First-principles data

delta-Pd$_{2}$Al$_{3}$ | LAK | DOS within ~0.2 eV of E$_{F}$ 0.214 states/eV per atom
KBa$_{2}$TlI$_{6}$ in R3 | r2SCAN | a-axis length 8.870 Å | c-axis length 23.14 Å | volumetric mass density 4.042 g/cm³ | mean nearest-neighbour distance 3.455 Å
Cs2TeCl4Br2 in I4/mmm | mBEEF | E$_{form}$ -1.5 eV/atom
β-strontium bromide in Fm$\bar{3}$m | HSE06+BSE | index of refraction n at a wavelength of 589 nm accounting for electron-hole attraction 2.003
MgMoIr$_{2}$ in P4/mmm | PBEsol (remark: doubtful) | intrinsic resistivity at 300 K 12 μΩ-cm
Ba2BiNbO6 in C2/m, +1.6% uniaxial strain along [001] | AM05 | calculated electronic band gap 2.0 eV; vs expt.: Ba2BiNbO6 (double perovskite, R-3): band gap 2.8 eV (film, 300 K, UV-vis-NIR absorption)
VW7 in P4/mmm | r2SCAN | intrinsic resistivity at 300 K 5 μΩ-cm
W$_{4}$Rh in I4/m | PET-OMAD-S (machine-learned potential) | C$_{44}$ 133.4 GPa | ν$_{VRH}$ 0.353 | polycrystalline longitudinal sound velocity 4.838 km s⁻¹ | aggregate shear-wave velocity V$_{S}$ 2.304 km s⁻¹ | elastic Debye temperature θ$_{D}$ 310.4 K
ZrAl2 in P6/mmm | r2SCAN (remark: without LO-TO splitting) | highest optical phonon frequency at Γ 413 cm^-1
PbLa2SnO6 in R3 | HSEsol+SOC | electron band mass 1.59 m_e
Au$_{2}$ZnSiTe$_{4}$ in I$\bar{4}$, cell parameters taken from Ag$_{2}$ZnSiTe$_{4}$ | PBEsol | lowest Γ-point phonon frequency excluding acoustic modes (imaginary reported as negative) 21.97 cm^-1
Ga3BN3P in P3m1 | WC | calculated min. direct gap 0.363 eV
CuAgZnSiSTe$_{3}$ in P1, +0.8% isotropic strain within the (001) plane | PBEsol | calculated electronic band gap 0.2 eV
LaY2In in P4/mmm | HSE12s | bulk modulus B$_{0}$ 38 GPa
Sn$_{2}$SiS$_{2}$Se$_{4}$ in P3m1 | rVV10 (remark: without LO-TO splitting) | highest optical phonon frequency at Γ 415 cm^-1
hexagonal gallium telluride in P6$_{3}$/mmc, +1.2% strain applied along the [1$\bar{1}$00] axis | rVV10 | calculated electronic band gap 0.0 eV; vs expt.: GaTe (P63/mmc): smallest direct gap 1.45 eV (film, optical transmission)
LaWN$_{3}$ (lanthanum tungsten nitride) in P2$_{1}$/m | PET-MAD-S 1.6 (machine-learned potential) | volume 17 Å³ per atom
EuC$_{2}$ (europium dicarbide) in I4/mmm | PBEsol | volume 16 Å³ per atom; vs expt.: EuC2 (C2/c): volume 18.70 Å³/atom (298 K, diffraction)
InTaO4 in P21/c | r2SCAN | calculated electronic band gap 4.1 eV
ReTe$_{2}$ (rhenium ditelluride) in P6$_{3}$/mmc | HSE06 | calculated electronic band gap 0.0 eV
K$_{5}$InO$_{2}$S in P4/mmm | r2SCAN (remark: without LO-TO splitting) | highest optical phonon frequency at Γ 425 cm^-1
TaRh2 in Cmcm | optB88-vdW | DOS within ~0.2 eV of E$_{F}$ 0.680 states/eV per atom
Ta$_{2}$Ti$_{2}$VN$_{5}$ in P$\bar{6}$m2 | r2SCAN | volume 10 Å³ per atom
SrIn2PbCl6 in R3 | HSE06 (remark: without LO-TO splitting) | highest optical phonon frequency at Γ 230 cm^-1